PbTiO3 (lead titanate) in Amm2, #38, on the lattice of PbZrO3 by GW (G0W0@PBE) => calculated smallest direct gap 4.418 eV
Mn2CoPd in P4/mmm, #123 by DFT-PBE => N(E) within ~0.2 eV of EF 0.461 states/eV per atom, mean Fermi speed 3.694 10⁵ m/s, maximum spin magnetic moment on a single atom 3.531 μ_B
CdTe (cadmium telluride), -0.5% uniaxial strain along [001] by DFT (LDA) => calculated Eg 0.39 eV [experiment: unstrained CdTe (cubic, F-43m): band gap = 1.45 eV]
InGaSSe in P3m1, #156 by PBE+D4 => heat of formation -0.58 eV atom⁻¹
Ti2VWMn4 in R-3m, #166 by DFT (r2SCAN) (remark: doubtful) => net magnetization 0.08 μB/atom
B2 MnPd in Pm-3m, #221, -1% uniaxial strain along [001] by DFT-PBEsol => volume per atom 14.3 Å^3/atom [experiment: unstrained MnPd (Pm-3m): volume = 15.63 Å³/atom (diffraction)]
LiTm4MnO8 in Cmmm, #65 by PBE+U => a 5.163 Å, cell length b 11.96 Å, lattice constant c 5.155 Å
Nb3CN2 in R32, #155 by DFT-PBE => calculated Eg 0.00 eV